Calculated properties

DFT-PBE run on AlGaAsSb (space group Pmm2) (remark: without LO-TO splitting) finished: highest-frequency Γ mode without LO–TO splitting = 334 1/cm
DFT (r2SCAN) run on TaAsCl, sheet, +3.2% uniaxial strain along a shortest lattice vector (remark: doubtful: the cells may differ in a second way, such as a distortion that only some of them made, so their differences needn't come from the stated change; without LO-TO splitting) finished: highest-frequency Γ mode without LO–TO splitting = 314 1/cm
SevenNet-l3i5 (machine-learned potential) run on K5AgSe3 (space group P-62m) (remark: without LO-TO splitting) finished: highest-frequency Γ mode without LO–TO splitting = 161 1/cm
GFN1-xTB (tight binding) run on GeSi7 (space group Pmm2), at 1 GPa (remark: without LO-TO splitting) finished: highest-frequency Γ mode without LO–TO splitting = 451 1/cm
CHGNet 0.3.0 (machine-learned potential) run on Na3As-type lithium phosphide (remark: without LO-TO splitting) finished: highest-frequency Γ mode without LO–TO splitting = 433 1/cm
DFT-PBE run on GeSiO4 (space group Cmmm), +1.12% shear strain between [001] and [100] (remark: without LO-TO splitting) finished: highest-frequency Γ mode without LO–TO splitting = 852 1/cm
WC run on niobium phosphide (space group I41md), -2% strain applied along the [110] axis (remark: without LO-TO splitting) finished: highest-frequency Γ mode without LO–TO splitting = 395 1/cm; vs lab value: unstrained NbP (non-centrosymmetric body-centred tetragonal (NbAs type), I41md): highest zone-centre phonon = 389.2 cm⁻¹ (single crystal, 300 K, polarized micro-Raman)
DFT (r2SCAN) run on AlSc3N4 (space group Pmmm), (100) in-plane biaxial strain of -0.75% (remark: without LO-TO splitting) finished: highest-frequency Γ mode without LO–TO splitting = 705 1/cm
rev-vdW-DF2 run on HgZnSe2 (space group P-3m1) (remark: without LO-TO splitting) finished: highest-frequency Γ mode without LO–TO splitting = 183 1/cm
revPBE+D3(BJ) run on SiS2 (space group P21/c), +0.5% biaxial strain in the (100) plane (remark: without LO-TO splitting) finished: highest-frequency Γ mode without LO–TO splitting = 596 1/cm; vs lab value: unstrained SiS2 (bulk chain structure of edge-sharing tetrahedra, Ibam): highest zone-centre phonon = 630 cm⁻¹ (Raman)
MACE-MPA-0 (machine-learned potential) run on Cu2Ni (space group Fm-3m) (remark: without LO-TO splitting) finished: highest-frequency Γ mode without LO–TO splitting = 237 1/cm
MACE-MPA-0 (machine-learned potential) run on Ir2Si (space group P63/mmc) (remark: without LO-TO splitting) finished: highest-frequency Γ mode without LO–TO splitting = 319 1/cm
MACE-MPA-0 (machine-learned potential) run on Co3Cu (space group C2/m) (remark: without LO-TO splitting) finished: highest-frequency Γ mode without LO–TO splitting = 260 1/cm
PET-OMat-S+D3(BJ) (machine-learned potential) run on Ga4Te2SeS (space group P3m1) (remark: without LO-TO splitting) finished: highest-frequency Γ mode without LO–TO splitting = 297 1/cm
rVV10 run on AlBNSb (space group P-6m2) (remark: without LO-TO splitting) finished: highest-frequency Γ mode without LO–TO splitting = 907 1/cm
MACE-MPA-0 (machine-learned potential) run on CuAgIrCo (space group P3m1) (remark: without LO-TO splitting) finished: highest-frequency Γ mode without LO–TO splitting = 223 1/cm